DFT results

Bi2CaPb (P4/mmm); LDA; electronic DOS in a window of about ±0.2 eV centered on the Fermi energy 0.585 states/eV per atom; avg. Fermi velocity vF 6.840 10⁵ m/s
Pt2SSe3 (P21/m), -1% uniaxial strain along [001]; LDA; electronic DOS in a window of about ±0.4 eV centered on the Fermi energy 0.234 states/eV per atom
Sn2Si4C5Ge (Pm), -2.4% uniaxial strain along [100]; PET-OMAD-S (machine-learned potential); mean atomic volume 13.1 Å³/atom
In3GaTe2Se2 (F222), +2% uniaxial strain along [001]; PBEsol; mean atomic volume 27.7 Å³/atom
Ge3Si13 (Cm), +1.6% biaxial strain in the (001) plane; PBE; mean atomic volume 21.6 Å³/atom
Mg2Pb3S4Se (Imm2); PET-OMat-S (machine-learned potential); heat of formation -0.80 eV atom⁻¹
NbReSi (P-62m); r²SCAN; electronic DOS in a window of about ±0.2 eV centered on the Fermi energy 0.642 states/eV per atom
CoFeNiPt (Pmmm); LDA; net magnetization 1.32 μB/atom [experiment: Fe0.25Co0.25Ni0.25Pt0.25 (alloy, Fm-3m): saturation moment per atom = 1.464 μB (magnetization isotherm at 50 K)]
KV2O5 (Pmmn); PBEsol; incompressibility 43 GPa
ordered CaSe0.5Te0.5 (P-6m2); HSE06; calculated Eg 2.47 eV
CsLaO6Zr2 (Amm2), under uniaxial strain of -2% in the [010] direction; PBE; hole conductivity effective mass (directional harmonic mean) 1.450 m_0; strain energy 3.914 meV/atom; uniaxial stress σ (positive in tension) -4.207 GPa
α-Si3N4 (P31c), +0.8% uniaxial strain along [0001]; PBEsol; hole conductivity effective mass (directional harmonic mean) 1.429 m_0; strain energy 0.765 meV/atom; uniaxial stress σ (positive in tension) 3.035 GPa